Computed values

## bcc Ta, (111) surface, film thickness 5.7 Å
DFT-PBE results
density of states N(E) averaged over approximately E<sub>F</sub> ± 0.2 eV: 1.123 states/eV per atom

## Cs2CrFeCl6 (space group C2/m)
vdW-DF results
largest atomic spin magnetic moment: 3.357 μ_B

## skippenite (Bi2Se2Te) (space group R-3m)
r2SCAN+D3(BJ) results
lattice parameter a: 4.234 Å
c-axis lattice parameter: 29.79 Å
D<sub>calc</sub>: 7.578 g/cc
average distance from each atom to its closest neighbor: 2.942 Å
average interlayer spacing: 9.931 Å
observed: a = 4.183, c = 29.137 Å (diffraction), density = 7.94 g/cm³ (skippenite, calculated from X-ray cell)

## BaSrZr2O6 (space group Fm-3m)
DFT-r2SCAN results
remark: doubtful
hole effective mass (harmonic mean over directions): 1.272 m0

## HfN (space group P6<sub>3</sub>/mmc), (10-10) surface, film thickness 8.1 Å
DFT-r2SCAN results
surface energy γ: 2.2 J/m2

## spinel ZnGa2O4 (space group Fd-3m), neutral Ga-on-Zn antisite, 28-atom cell
WC results
remark: doubtful
total spin magnetic moment of the cell: 0.146 μ_B
largest atomic spin magnetic moment: 0.032 μ_B

## fcc Ca (space group Fm-3m)
r2SCAN+D3(BJ) results
bulk modulus B: 19 GPa
observed: bulk modulus = 17.2 GPa

## CdMg<sub>3</sub>Te<sub>6</sub>Zn<sub>2</sub> (space group P31m), (10-10) surface, film thickness 20.1 Å
WC results
remark: doubtful: it includes the strain energy of another functional's geometry
surface energy γ: 0.3 J/m2